Calculations on TaNbO$_5$ in #6 (+3% axial strain along [001] at fixed cross-section) with DFT-PBE yield a strain-induced change in total energy of 11.37 meV/atom and a uniaxial stress (tension positive) of 8.615 GPa. With DFT-PBEsol, we obtain for Sc$_2$NF$_2$Br in #187 a calculated E$_{gap}$ of 1.6 eV. With DFT-r2SCAN, we obtain for Al$_3$B$_5$N$_8$ in #8 (under uniaxial strain of +1% in the [100] direction) an a of 9.772 Å, a b-axis length of 5.500 Å, a lattice constant c of 4.828 Å, a D$_{calc}$ of 3.382 g/cm^3, a mean nearest-neighbour distance of 1.641 Å and a shortest bond length from B to its first coordination sphere of 1.571 Å. Calculations on InGaAl2O6 in Cm (+1.5% biaxial strain in the (010) plane) with DFT-PBEsol yield a longest O bond length in the first coordination shell of 2.205 Å and a strain perpendicular to the (010) plane of -0.830 %. With DFT-PBE, we obtain for Li6PAs in P4/mmm (remark: without LO-TO splitting) a top zone-centre optical mode of 457 cm-1. Calculations on ZnSiN$_2$ in #160 with RPBE+U yield a volume per atom of 11 A^3/atom. Calculations on MgCrO$_2$ in #166 with DFT-PBEsol (remark: not the ground state) yield a density of states at the Fermi level of 0.405 states/eV per atom, an average band velocity magnitude at E$_F$ of 3.059 10⁵ m/s and a spin polarisation of the electronic states near the Fermi level of -26.72 %. Calculations on LiAuSb in #129 with r2SCAN+rVV10 yield a density of states at the Fermi level of 0.453 states/eV per atom. With MACE-MPA-0 (machine-learned potential), we obtain for LiBaP in #189 (+2.4% biaxial strain parallel to (0001)) a frequency of the lowest Γ-point optical mode (negative values denote imaginary frequencies) of 44.57 cm-1. Calculations on Ba3HfTi2O9 in P4mm with RPBE yield a calculated direct gap E$_g$,dir of 2.057 eV. With DFT-PBEsol, we obtain for Bi$_2$O$_2$Se in #139 (under uniaxial strain of +0.75% in the [001] direction) a volume per atom of 19 A^3/atom. In experiments on unstrained Bi2O2Se (I4/mmm), the volume is 18.49 Å³/atom (diffraction). Calculations on bcc Fe in Im-3m (+2.25% uniaxial strain along [110]) with DFT-PBEsol (remark: doubtful) yield a strain-induced change in total energy of 4.038 meV/atom. Calculations on Hf2InC MAX phase in P63/mmc with DFT-PBEsol yield an enthalpy of formation of -0.8 eV atom⁻¹. With DFT-r2SCAN, we obtain for Zr$_3$TiPt$_4$Si$_4$ in #6 (+1% biaxial strain parallel to (001)) a volume per atom of 16 A^3/atom. Calculations on PbAl2HfO6 in P4/mmm with DFT-PBE yield an average electron effective mass of 0.50 mₑ. With PW91, we obtain for SrHfCu$_2$Sb$_4$ in #99 (external pressure of 2 GPa) a calculated E$_{gap}$ of 0.0 eV. With MS2, we obtain for a freestanding sheet of Ge$_2$SeTe an IP of 4.3 eV. With PET-MAD-S 1.6 (machine-learned potential), we obtain for LiCuIBr in R3m a volume per atom of 26 A^3/atom. With SevenNet-0 (machine-learned potential), we obtain for LiRuN in #186 (+2.4% equibiaxial strain in (0001), other strain components zero) (remark: without LO-TO splitting) a top zone-centre optical mode of 397 cm-1. With DFT-PBE, we obtain for Y2ScAlO6 in P4/mmm (remark: doubtful) a direction-averaged hole mass m$_h$ (harmonic mean) of 0.886 mₑ. With DFT-PBE, we obtain for alpha-quartz SiO$_2$ in #154 (-2.4% biaxial strain parallel to (0001)) a calculated direct gap E$_g$,dir of 6.154 eV. Measurements on unstrained SiO2 (P42/mnm) find an optical gap of 8.75 eV (single crystal, 290 K, optical absorption threshold). With SevenNet-l3i5 (machine-learned potential), we obtain for HgZnS$_2$ in #8 a G$_{Hill}$ of 18.87 GPa, an E$_{VRH}$ of 50.93 GPa, a ν$_{VRH}$ of 0.349, an isotropic aggregate V$_P$ of 3.737 km s⁻¹, a transverse elastic wave velocity in the polycrystal of 1.798 km s⁻¹ and a Debye temperature from elastic constants of 210.2 K. Calculations on CsAsF$_6$ in #148 (constrained to the CsSbF$_6$ lattice) with HSE06@PBE yield a calculated E$_{gap}$ of 8.1 eV. Calculations on In$_2$GaN$_3$ in #36 (constrained to the In$_2$AlN$_3$ lattice) with DFT-PBE yield a calculated E$_{gap}$ of 0.5 eV.